Calculated properties

- In2AlP2As [#119]: DFT-PBE formation energy from the elements -0.35 eV/atom
- cobaltous chloride (CoCl2), nanosheet, +2% uniaxial strain in its plane, at right angles to a shortest lattice vector: PBE+U magnetic moment 1.00 Bohr magnetons per atom
- potassium cobalt selenide KCo2Se2 [#139], at 1.5 GPa: DFT-PBE length of lattice vector a 3.864 angstrom, cell parameter along the c axis 13.04 angstrom, density ρ 5.372 g/cm³, average nearest-neighbor distance ⟨dNN⟩ 2.542 angstrom, ⟨dNN⟩ (Co site, 4-fold coordination) 2.340 angstrom; vs experimental value: KCo2Se2 (I4/mmm) at ambient pressure: a = 3.841, c = 13.802 Å (synchrotron powder diffraction)
- tetragonal PbTiO3 [P4mm], +2% biaxial strain in the (110) plane: optB88-vdW directional harmonic mean hole mass ⟨1/mh*⟩⁻¹ 0.544 m_e, ΔE vs. the undeformed cell 5.416 meV per atom, mean in-plane stress σ∥ (positive = tensile) 3.516 GPa
- GeSi2N4 [#9], +2% biaxial strain in the (001) plane, other dimensions held: GFN1-xTB (tight binding) computed energy gap 2.97 eV
- gold copper antimonide Au3Cu5Sb8 [#164], -2% biaxial strain in the (0001) plane: DFT-PBEsol average volume per atom 20.0 Å³/atom
- bismuth titanium aluminum oxide Bi2TiAlO6 [#225], at 9 GPa: DFT-PBE (remark: doubtful) density of states N(E) averaged over approximately EF ± 0.2 eV 0.343 states/eV per atom
- GeSi5N8 [#6], +1.2% biaxial strain in the (010) plane: DFT-PBEsol average volume per atom 11.1 Å³/atom
- Ag-Cu-Pd-Sn compound AgCuPdSn [#216]: WC average volume per atom 16.1 Å³/atom
- strontium bismuth oxide Sr3Bi2O8 [#166], on the lattice of Sr3V2O8: PET-MAD-S 1.6 (machine-learned potential) elastic tensor component C11 136.8 GPa, elastic tensor component C12 171.5 GPa, elastic tensor component C13 141.2 GPa, elastic tensor component C33 368.5 GPa, elastic tensor component C44 -333.4 GPa
- ZnO [F-43m]: PET-OMAD-S (machine-learned potential) E − EWZ 5.52 meV per atom
- cadmium mercury telluride CdHg3Te4 [#115], +1.5% shear strain between [100] and [001]: Stillinger-Weber (force field) (remark: without LO-TO splitting) highest phonon wavenumber at q = 0 (without LO–TO splitting) 193 1/cm
- Ru3Ga [Fm-3m]: DFT-r2SCAN density of states N(E) averaged over approximately EF ± 0.2 eV 0.910 states/eV per atom, average Fermi velocity 2.583 10⁵ m/s, spin polarization near the Fermi level 29.31 %, largest on-site spin moment 1.602 μB
- Ge2SSe [#6], +3% biaxial strain in the (001) plane: r2SCAN+rVV10 average volume per atom 23.4 Å³/atom
- MgCdZnO3 [P3m1], -1% biaxial strain in the (11-20) plane: DFT-PBEsol electron band mass 0.20 m_e
- AuIn [Pm-3m]: SCAN formation energy from the elements -0.14 eV/atom; vs experimental value: AuIn (phase not stated): formation enthalpy = -10.8 kcal/mol, or -0.234 eV/atom (298.15 K)
- YSc4InN6 [Amm2], -2.4% biaxial strain in the (001) plane: vdW-DF-cx computed lowest direct band-gap energy E_dir 1.006 eV
- simple cubic elemental antimony: DFT-PBE average volume per atom 30.0 Å³/atom; vs experimental value: volume = 31.55 Å³/atom (diffraction)
- lanthanum magnesium bismuth antimonide LaMgBiSb [#129]: MACE-MPA-0 (machine-learned potential) elastic tensor component C44 24.10 GPa
- VFeBi [F-43m]: DFT-r2SCAN average volume per atom 17.0 Å³/atom
- rubidium potassium manganese fluoride RbK2MnF5 [#127]: PBE+U length of lattice vector a 7.274 angstrom, cell parameter along the c axis 6.552 angstrom
- ytterbium magnesium antimonide YbMg2Sb2 [#164], +1.5% biaxial strain in the (0001) plane: DFT-PBEsol length of lattice vector a 4.694 angstrom, cell parameter along the c axis 7.332 angstrom, density ρ 5.521 g/cm³, average nearest-neighbor distance ⟨dNN⟩ 2.938 angstrom, shortest bond length from Mg to its first coordination sphere 2.867 angstrom, longest Mg–neighbour distance in the first coordination sphere 2.912 angstrom; vs experimental value: unstrained YbMg2Sb2 (P-3m1): a = 4.65, c = 7.54 Å (X-ray diffraction)
- Sb2Se3 [Pnma], +1% biaxial strain in the (100) plane: PET-OMAD-S+D3(BJ) (machine-learned potential) average volume per atom 24.9 Å³/atom; vs experimental value: unstrained Sb2Se3 (Pnma): volume = 27.09 Å³/atom (diffraction)
- SrCaHf2O6 [P4/mmm]: PW91 computed energy gap 3.74 eV